DFT results

hexagonal La3AgAl3Ge2 in P-62m by HSE03 => calculated band gap 0.00 eV
TaFeGe in Pnma, (010) surface, 3.8 Å film by PBEsol+DMFT => calculated band gap 0.00 eV
monoclinic BaSrSnS4 in P2_1/m by HSE12s => calculated band gap 3.43 eV
hexagonal Hf2PdP2(11-20) slab in P6_3/mmc, film thickness 7.8 Å by hybrid DFT (HSE06) => calculated band gap 0.00 eV
orthorhombic PdAu(100) slab in Pmma, film thickness 9.3 Å by DFT (r2SCAN) => calculated band gap 0.00 eV
monoclinic AgVF6(100) slab in C2/m, film thickness 3.9 Å by hybrid DFT (HSE06) => calculated band gap 2.24 eV
hexagonal CaCd2(10-10) slab in P6_3/mmc, film thickness 5.1 Å by hybrid DFT (HSE06) => calculated band gap 0.00 eV
Ca2ScSbO6 in P21/c by DFT (r2SCAN) => calculated band gap 4.60 eV
tetragonal AgCd2AlS4 in I-42m by hybrid DFT (HSE06) => calculated band gap 2.48 eV
Ca2Sc2AlSe6 in C2/m by r2SCAN+D3(BJ)-ATM => calculated band gap 0.00 eV
MnFeS2 in P-4m2, sheet, 2 layers by HSEsol => calculated band gap 0.00 eV
SrLaCo in Cmcm, (001) surface, 3.9 Å film by r2SCAN+SOC => calculated band gap 0.00 eV
tetragonal MoPt4(100) slab in I4/m, film thickness 15.5 Å by hybrid DFT (HSE06) => calculated band gap 0.00 eV
tetragonal RbAuS2(101) slab in P4/mbm, film thickness 14.5 Å by hybrid DFT (HSE06) => calculated band gap 1.88 eV
monoclinic BiSb5SeTe8 in Cm by mBEEF => calculated band gap 0.34 eV
monoclinic HfVSe3Te in Cm, atomically thin sheet, 2 ML by HSE06+D3(BJ) => calculated band gap 0.00 eV
monoclinic Zr2Sn3Se10 in C2/m, atomically thin sheet, 2 ML by LDA (VWN) => calculated band gap 0.50 eV
monoclinic SbSe2 in C2/m by HSE12s => calculated band gap 1.24 eV
rhombohedral InSbO3(11-20) slab in R3m, film thickness 5.9 Å by DFT (r2SCAN) (remark: doubtful: the cells may differ in a second way, such as a distortion that only some of them made, so their differences needn't come from the stated change) => calculated band gap 3.27 eV
NiCo3 in Pm-3m by DFT (PBEsol) => calculated band gap 0.00 eV
Ta2WTiC4, film with its surfaces parallel to the (100) planes, ~9 Å thick, outermost Ti replaced by Hf by hybrid DFT (HSE06) => calculated band gap 0.00 eV
BiSbSe2Te in P21/m by rVV10 => calculated band gap 0.28 eV [experiment: BiSbSe2Te (tetradymite solid solution, R-3m): band gap 0.3 eV (77 K, scanning tunneling spectroscopy)]
TaRuGe in P-6m2 by DFT (PBEsol) => calculated band gap 0.00 eV
triclinic Ca4GeTe3Se2 in P1 by hybrid DFT (HSE06) => calculated band gap 2.50 eV
monoclinic YMo2W2Cu3O12 in C2/m by hybrid DFT (HSE06) => calculated band gap 0.00 eV
Sc2Te3 in R-3c, (0001) surface, 13.2 Å film by hybrid DFT (HSE06) => calculated band gap 1.15 eV
tetragonal K2O in P4_2/mnm by DFT (LDA) => calculated band gap 0.53 eV
orthorhombic Y6Rh5Cu(010) slab in Cmmm, film thickness 14.3 Å by hybrid DFT (HSE06) => calculated band gap 0.00 eV
YPdGe2 in Cmcm by DFT (r2SCAN) => calculated band gap 0.00 eV
tetragonal Zr4NiGe in I422 by DFT (r2SCAN) => calculated band gap 0.00 eV
tetragonal LaCoNiAs2 in I-4m2 by HISS => calculated band gap 0.00 eV
Sc5Cu4Al, (101) film, about 13 Å thick ({510} on the underlying cubic axes), with Pd for the outermost Cu by GAM => calculated band gap 0.00 eV